Simulation summary

* hexagonal AuIr (P-6m2): DFT (PBEsol) D(E) averaged from about 0.2 eV below to about 0.2 eV above EF 1.372 states/eV per atom, average electron speed at the Fermi level 3.234 10⁵ m/s, degree of spin polarisation around EF -4.01 %, maximum spin magnetic moment on a single atom 0.279 μ_B, free-carrier plasma energy averaged over all directions 6.479 eV, intraband plasma energy for polarisation parallel to the basal plane 6.607 eV
* beta-Sn: PBE+D3(BJ) D(E) averaged from about 0.2 eV below to about 0.2 eV above EF 0.475 states/eV per atom, average electron speed at the Fermi level 12.79 10⁵ m/s, free-carrier plasma energy averaged over all directions 9.127 eV, intraband plasma energy for polarisation parallel to the basal plane 9.423 eV, free-carrier plasma energy in the c direction 8.504 eV, direction-averaged resistivity scaling figure of merit (ρ0λ) 8.293 10⁻¹⁶ Ω m²
* TiCrC2 (R-3m): DFT (PBEsol) D(E) averaged from about 0.2 eV below to about 0.2 eV above EF 0.488 states/eV per atom, average electron speed at the Fermi level 2.813 10⁵ m/s, G_VRH 211.1 GPa, aggregate Young's modulus Y (VRH) 515.9 GPa, elastic stiffness c11 576.0 GPa, elastic stiffness c12 172.0 GPa
* orthorhombic SnCa (Cmcm): optB88-vdW D(E) averaged from about 0.2 eV below to about 0.2 eV above EF 0.504 states/eV per atom
* AuCu3-type In3Y (Pm-3m): PBE+SOC D(E) averaged from about 0.2 eV below to about 0.2 eV above EF 0.451 states/eV per atom, average electron speed at the Fermi level 6.985 10⁵ m/s
* Sc2C (R-3m): r2SCAN meta-GGA D(E) averaged from about 0.2 eV below to about 0.2 eV above EF 0.610 states/eV per atom, average electron speed at the Fermi level 1.926 10⁵ m/s, free-carrier plasma energy averaged over all directions 1.764 eV, intraband plasma energy for polarisation parallel to the basal plane 2.108 eV, free-carrier plasma energy in the c direction 0.674 eV, direction-averaged resistivity scaling figure of merit (ρ0λ) 29.75 10⁻¹⁶ Ω m²
* B1 LaSb, -1% (001) biaxial strain: DFT-LDA (remark: doubtful) D(E) averaged from about 0.2 eV below to about 0.2 eV above EF 0.169 states/eV per atom
* Ag3Rh (P-6m2): DFT (PBE) D(E) averaged from about 0.2 eV below to about 0.2 eV above EF 0.682 states/eV per atom, average electron speed at the Fermi level 4.878 10⁵ m/s
* hexagonal PtIr3 (P-6m2): DFT (PBEsol) D(E) averaged from about 0.2 eV below to about 0.2 eV above EF 1.351 states/eV per atom, average electron speed at the Fermi level 4.225 10⁵ m/s, free-carrier plasma energy averaged over all directions 7.636 eV, intraband plasma energy for polarisation parallel to the basal plane 7.636 eV, free-carrier plasma energy in the c direction 7.637 eV, direction-averaged resistivity scaling figure of merit (ρ0λ) 4.444 10⁻¹⁶ Ω m²
* rhombohedral Ca2N (R-3m): DFT (PBEsol) D(E) averaged from about 0.2 eV below to about 0.2 eV above EF 0.302 states/eV per atom, average electron speed at the Fermi level 4.569 10⁵ m/s, G_VRH 15.74 GPa, aggregate Young's modulus Y (VRH) 41.27 GPa, elastic stiffness c11 105.2 GPa, elastic stiffness c12 29.68 GPa
* hexagonal Ga2Y (P6/mmm): DFT (PBE) D(E) averaged from about 0.2 eV below to about 0.2 eV above EF 0.394 states/eV per atom, average electron speed at the Fermi level 6.525 10⁵ m/s
* B19 IrMo: DFT (PBEsol) D(E) averaged from about 0.2 eV below to about 0.2 eV above EF 0.670 states/eV per atom, average electron speed at the Fermi level 5.757 10⁵ m/s, free-carrier plasma energy averaged over all directions 6.966 eV, direction-averaged resistivity scaling figure of merit (ρ0λ) 6.678 10⁻¹⁶ Ω m²
* A15 Mo3Si (Pm-3n): r2SCAN meta-GGA (remark: doubtful) D(E) averaged from about 0.2 eV below to about 0.2 eV above EF 0.462 states/eV per atom
* cubic Nb (Im-3m): r2SCAN meta-GGA D(E) averaged from about 0.2 eV below to about 0.2 eV above EF 1.443 states/eV per atom, average electron speed at the Fermi level 5.862 10⁵ m/s, free-carrier plasma energy averaged over all directions 9.285 eV, direction-averaged resistivity scaling figure of merit (ρ0λ) 3.958 10⁻¹⁶ Ω m² [expt.: plasma energy 7.21 eV (from infrared Drude fit, optical), product of resistivity and mean free path 3.72 10⁻¹⁶ Ω m² (the material constant of Mayadas et al.)]
* C15 ZrMo2 (Fd-3m): WC D(E) averaged from about 0.2 eV below to about 0.2 eV above EF 0.534 states/eV per atom
* L11 PtCu (R-3m), +1% biaxial strain in the (0001) plane: r2SCAN meta-GGA (remark: doubtful) D(E) averaged from about 0.2 eV below to about 0.2 eV above EF 0.407 states/eV per atom